Simulation summary

SCAN+rVV10 gives intermetallic TiSn2 (No. 70) a calculated electronic band gap of 0.00 eV.
vdW-DF2 predicts that Al1 As1 Ga5 N5 (No. 156) has a calculated electronic band gap of 0.00 eV.
r²SCAN+rVV10 predicts that tantalum nickel boride (TaNiB) (No. 63) has a calculated electronic band gap of 0.00 eV.
PBEsol predicts that tetragonal InTe (ε_biax = -2.4% in the (100) plane, all other strains zero) has a calculated electronic band gap of 0.00 eV. When unstrained InTe (I4/mcm) is measured, the band gap is 0.22 eV (polycrystal, optical absorption).
HSE06 predicts that Ag2 Cd1 Se2 Si1 Te2 (No. 42) ((001) biaxial strain, ε = +1%) has a calculated electronic band gap of 0.90 eV.
SOGGA11 predicts that CoC4N2H4F2 (Cmmm) (remark: not the ground state) has a calculated electronic band gap of 0.00 eV.
B3LYP gives Mg6 S7 Se2 Te1 Zn4 (No. 6) a calculated electronic band gap of 2.34 eV.
LDA predicts that palladium indium fluoride (PdIn2F5) (No. 123) (ε_biax = +2% in the (001) plane, all other strains zero) has a calculated electronic band gap of 0.00 eV.
rSCAN predicts that SbAl3N2P2 (P3m1) has a calculated electronic band gap of 0.00 eV.
evGW0@r²SCAN predicts that thallium vanadium fluoride (TlVF8) (No. 38) (lattice fixed to that of TlNbF8) has a calculated electronic band gap of 4.57 eV.
non-SCC DFTB+LJ (tight binding) gives C28H18N2O2 (No. 14) (under 1.5 GPa) a calculated electronic band gap of 1.05 eV. Experiment gives C28H18N2O2 (P21/c) an optical gap of 1.7 eV (film, UV-vis absorption edge).
HSE06 gives lanthanum yttrium oxide (LaYO3) (No. 187) (ε_biax = +1.6% in the (0001) plane, all other strains zero) a calculated electronic band gap of 3.18 eV.
r2SCAN predicts that A15 Cr3Ir (ε_biax = +3% in the (001) plane, all other strains zero) has a calculated electronic band gap of 0.00 eV. As measured, unstrained Cr3Ir (Pm-3n) has a band gap of 0 eV (a metal, no gap).
BLYP gives strontium silver zinc antimonide (Sr3Ag2Zn2Sb4) (No. 164) a calculated electronic band gap of 0.00 eV.
r2SCAN predicts that MnPd6Au2 (C2/m) has a calculated electronic band gap of 0.00 eV.
r²SCAN+SOC gives intermetallic Ti5Ga (No. 65) a calculated electronic band gap of 0.00 eV.